Calculated properties

Crystal  Symmetry  System  experiment  Method  Result
Tb2Co3Ge5  Ibam  (101) surface  -  DFT (r2SCAN)  work function 4.12 eV
antiperovskite Mn3NSn  Pm-3m, No. 221  -  -  DFT (r2SCAN)  bulk modulus 90 GPa
chalcopyrite AgAlTe2  -  temperature: 300, grain: 20  -  DFT-PBEsol  lattice thermal conductivity in its best direction at 300 K by the Boltzmann equation in PBEsol 2.19 W/(m K); mean lattice thermal conductivity with one isotope of each element at 300 K by the Boltzmann equation in PBEsol 2.15 W/(m K); share of the heat-carrying phonons' scattering that is by four-phonon collisions at 300 K by the Boltzmann equation in PBEsol 26.2 %; free path beyond which half of the heat is carried at 300 K by the Boltzmann equation in PBEsol 88.4 nm; lattice thermal conductivity along a at 300 K by the Boltzmann equation in PBEsol 2.19 W/(m K); lattice thermal conductivity along b at 300 K by the Boltzmann equation in PBEsol 2.19 W/(m K)
PbSb2O6-type CaO6Sb2  P-31m, No. 162  -  band gap 5.0 eV (powder, optical)  hybrid DFT (HSE06)  calculated least direct gap 5.10 eV; calculated band gap with spin-orbit coupling 4.79 eV
Ba5YO6  C2/m  (131) surface  -  r2SCAN+rVV10  work function 2.74 eV
Bi2CaO6  P-31m, No. 162  -  -  DFT (r2SCAN)  electronic permittivity by r2SCAN 4.30
wittichenite BiCu3S3  -  -  BiCu3S3 (P212121): highest zone-centre phonon 331 cm⁻¹ (film, Raman)  hybrid DFT (HSE06)  highest vibration at Γ, without the longitudinal shift, in HSE06 340 cm⁻¹; scattering efficiency of the strongest Raman line between 150 and 450 cm⁻¹ in HSE06 4976.2 10⁻⁹ per cm and steradian; scattering efficiency of all the Raman lines between 150 and 450 cm⁻¹, longitudinal ones aside, in HSE06 8893.3 10⁻⁹ per cm and steradian; share of the strongest Raman line between 150 and 450 cm⁻¹ in the spectrum's area, in HSE06 42 %; strongest Raman line between 150 and 450 cm⁻¹ in HSE06 314 cm⁻¹
Sc3InSe6  R3  -  -  DFT (r2SCAN)  shear modulus 28 GPa; Young's modulus 75 GPa
In3AsP2  Cc  -  -  HSE06 with spin-orbit coupling where it matters, averaged at 300 K, over all directions  mean hole mass in HSE06 0.491 mₑ
BaBiPd  Pnma, No. 62  -  -  DFT (r2SCAN)  density 8.68 g/cm³; energy above competing phases 49 meV/atom; cohesive energy 3.61 eV/atom; states at Fermi level 0.80 per eV per atom
(0 1 1)-oriented Ga2PbSe2Te2 surface  Cccm, No. 66  -  -  r2SCAN+rVV10  surface energy 0.29 J/m²
Cu3AsSe2S2  C2  temperature: 300  -  Boltzmann equation in the hybrid HSE06  mean lattice thermal conductivity at 300 K by the Boltzmann equation in HSE06 2.82 W/(m K); lattice thermal conductivity in its worst direction at 300 K by the Boltzmann equation in HSE06 2.45 W/(m K); ratio of the best direction's lattice thermal conductivity to the worst's at 300 K by the Boltzmann equation in HSE06 1.28; mean width of the phonons, as a share of their frequency, at 300 K by the Boltzmann equation in HSE06 4.33 %; share of the lattice thermal conductivity that is tunnelling between modes at 300 K by the Boltzmann equation in HSE06 4.24 %